Computed values

formula & symmetry & case & lab value & method & remark & result \\
\hline
Ge$_4$Sn & Imm2, No. 44 & - & - & PBEsol & - & formation energy 0.03 eV per atom \\
Cs2O & R-3m & (11-20) surface, 8.5 Å film & - & AM05 & - & γ$_{surf}$ 0.18 J m-2 \\
quartz (O$_2$Si) & P3$_2$21, No. 154 & (0001) facet, 7.3 Å film & O2Si (amorphous): ionisation energy 9.4 eV & WC & - & ionization energy 8.20 eV \\
CGeSi$_2$ & R3m, No. 160 & (11$\bar{2}$0) facet, 10.1 Å film & - & PBEsol & doubtful: the cells may differ in a second way, such as a distortion that only some of them made, so their differences needn't come from the stated change & mean NN distance 2.012 angstrom \\
hcp Zn & P6$_3$/mmc, No. 194 & - & - & PBEsol & - & electronic density of states near the Fermi level (within about 0.4 eV) 0.199 states/eV per atom \\
zinc-blende HgSe & - & - & shear modulus 14.8 GPa (isotropic average of measured elastic constants), C11 61 GPa (300 K), C12 44 GPa (cubic), C44 22 GPa (single crystal, 298 K), Poisson's ratio 0.361 (isotropic average of measured elastic constants) & PET-MAD-S 1.6 (machine-learned potential) & - & arithmetic mean of the Voigt and Reuss shear moduli 12.63 GPa; Young's modulus E in the Hill approximation 34.70 GPa; elastic stiffness constant C$_{11}$ 54.32 GPa; elastic stiffness constant C$_{12}$ 41.79 GPa; elastic stiffness constant C$_{44}$ 20.11 GPa; isotropic Poisson ratio (VRH) 0.374 \\
AlAu$_3$LaSi & P2/m, No. 10 & - & - & PBEsol & - & electronic density of states near the Fermi level (within about 0.4 eV) 0.373 states/eV per atom \\
As$_8$Fe$_3$Ni & P2/m, No. 10 & - & - & AM05 & - & net magnetization 0.07 μ_B/atom \\
rock-salt NSc & Fm$\bar{3}$m, No. 225 & (001) facet, 11.3 Å film & - & r2SCAN+D3(BJ)-ATM & - & ionization energy 3.66 eV \\
LaAsTe & Pnma & (010) surface, 8.3 Å film & - & PET-OMat-S+D3(BJ) (machine-learned potential) & - & γ$_{surf}$ 1.09 J m-2 \\
fluorite CdF2 & Fm-3m & - & volume 13.03 Å³/atom (diffraction) & LDA & - & volume per atom 12.3 A^3/atom \\
C$_2$NbZr & R$\bar{3}$m, No. 166 & (11$\bar{2}$0) facet, 6.4 Å film & - & SevenNet-0 (machine-learned potential) & - & γ$_{surf}$ 2.86 J m-2 \\